Calculated properties

## Hg6SeTe5 [P3m1], on the lattice of Cd6SeTe5
PBEsol results
mean nearest-neighbour distance: 2.759 angstrom
average Hg-site bond length (4 nearest neighbors): 2.774 angstrom

## lanthanum lutetium oxide [P3m1]
PBE results
remark: doubtful
me*: 1.30 mₑ

## Cu2InGaO4 [P-3m1]
r²SCAN results
average volume per atom: 12.3 Å³/atom

## Al4Se3S [P3m1]
LDA results
softest optical mode frequency at q = 0 (negative if unstable): 21.92 cm^-1

## GeSSe, 2D sheet, uniaxial strain of +2.4% in the sheet plane, transverse to the shortest primitive vector
r²SCAN results
remark: doubtful
ionization potential: 5.98 eV

## ScGaAl2N4 [Pm], ε_biax = -0.8% in the (001) plane
PBE results
me*: 0.31 mₑ

## YAlPAs [Pmm2]
PBEsol results
me*: 0.42 mₑ

## In2AlSbAs2 [I-4m2], -1% biaxial strain in the (001) plane
PBE0 results
calculated electronic band gap: 1.02 eV

## FePtNi [P3m1]
PET-OMat-S (machine-learned potential) results
B0: 194 GPa

## rocksalt tin telluride [Fm-3m], ε_biax = -1% in the (001) plane
MACE-MPA-0 (machine-learned potential) results
energy relative to the unstrained structure: 2.184 meV per atom
average in-plane stress (tensile positive): -1.095 GPa

## CdZn2O3 [I-4m2]
LDA results
average volume per atom: 12.5 Å³/atom

## RuMn3N [C2]
PET-OMat-S (machine-learned potential) results
remark: not the ground state; doubtful: it relaxed to a cell whose proportions differ from the given one's by over 8%
average volume per atom: 11.4 Å³/atom

## ordered GaTe0.75S0.25 [P3m1]
MS2 results
calculated minimum direct band gap: 0.611 eV

## CaPbRu2O6 [I-42m]
PBE results
magnetic moment: 0.34 Bohr magnetons per atom

## MgZnO2 [R-3m]
PBE results
remark: doubtful: it includes the strain energy of another functional's geometry
energy per atom referenced to the C2/m structure: 3.19 meV per atom

## TiW2NbO8 [P2/m]
PBEsol results
density of states within about 0.4 eV of the Fermi energy: 0.485 states/eV per atom

## InGa5Sc2N8 [P-42m], +2% [001] uniaxial strain
PBEsol results
a-axis lattice constant: 4.591 angstrom
unit cell dimension c: 9.551 angstrom
density ρ: 5.488 g/cm3
mean nearest-neighbour distance: 1.992 angstrom
shortest Ga–X distance (X in the first shell): 1.966 angstrom
longest Ga bond length in the first coordination shell: 1.971 angstrom

## GeAsSe, 2D sheet
HSE06@PBE results
conduction band minimum below the vacuum level: 3.63 eV

## SrZnAsI [Pmm2]
PBE results
me*: 0.21 mₑ

## YLuAl2O6 [I-42m], under 5 GPa
r²SCAN results
average volume per atom: 9.7 Å³/atom

## BaPbZr2O6 [Pmm2]
PBEsol results
softest optical mode frequency at q = 0 (negative if unstable): 43.35 cm^-1
orientationally averaged electronic relative permittivity εr,∞: 5.477
n∞ (orientational average): 2.340

## In2Sb2S3Te3 [Cm]
PBE results
remark: doubtful: it includes the strain energy of another functional's geometry
E_form: -0.22 eV per atom

## Li3NbS4 [P-43m]
PBE results
average volume per atom: 28.5 Å³/atom

## orthorhombic barium titanate
PBE results
orientationally averaged electronic relative permittivity εr,∞: 5.665
n∞ (orientational average): 2.380
measured: refractive index = 2.395 (orthorhombic, at 589 nm, least principal value); BaTiO3 (P4mm): electronic permittivity = 5.8 (square of refractive index)

## GeSb2Se2Te2, sheet, +0.75% biaxial strain in its plane
PBE results
remark: doubtful
ionization potential: 5.78 eV

## ordered Ta0.5Nb0.5N [Imm2]
r²SCAN results
calculated minimum direct band gap: 0.801 eV

## WMoS2Se2 [P-6m2], ε_biax = +1.5% in the (0001) plane
PBE results
calculated minimum direct band gap: 0.505 eV
measured: WMoS2Se2 (alloy, P63/mmc): optical gap = 1.74 eV (nanostructure, UV-Vis absorbance)

## CdHgSe2 [P-4m2], +1% biaxial strain in the (001) plane, other dimensions held
WC results
calculated electronic band gap: 0.00 eV

## ordered CdSe0.5Te0.5 [P-3m1]
PBE+D3(BJ) results
density of states within about 0.4 eV of the Fermi energy: 0.259 states/eV per atom

## GdH3O3 [P63/m], -1% biaxial strain in the (0001) plane
PBE results
a-axis lattice constant: 6.351 angstrom
unit cell dimension c: 3.648 angstrom
density ρ: 5.429 g/cm3
mean nearest-neighbour distance: 1.187 angstrom
shortest Gd–X distance (X in the first shell): 2.470 angstrom
longest Gd bond length in the first coordination shell: 2.821 angstrom
measured: unstrained GdH3O3 (P63/m): density = 5.56 g/cm³; unstrained GdH3O3 (hexagonal, P63/m): a = 6.329, c = 3.631 Å

## Hf3Ti4N7 [Immm], +2.4% shear strain between [100] and [010]
PET-OMat-S (machine-learned potential) results
energy relative to the unstrained structure: 2.293 meV per atom
shearing stress: 2.957 GPa

## Ru3RhAl4 [P4/mmm], P4/mmm order with 50% unlike pairs
vdW-DF-cx results
remark: doubtful: it includes the strain energy of another functional's geometry
ΔE relative to the Im-3m configuration: -3.540 meV per atom